DFT results

## ZnSnO$_3$ (space group C2/m), at 3 GPa
DFT-PBE results
theoretical E$_{gap}$: 0.73 eV
expt.: ZnSnO3 (R-3) at ambient pressure: band gap = 3.7 eV (powder, optical absorption)

## PtPd$_2$NiSi$_4$ (space group Pm)
DFT-PBE results
theoretical E$_{gap}$: 0.00 eV

## KLaHf2O6 (space group P4/mmm), at 3 GPa
PBEsol+D3(BJ)-ATM results
theoretical E$_{gap}$: 3.49 eV

## Ge2STe (space group Cm)
DFT-HSE06 results
theoretical E$_{gap}$: 0.83 eV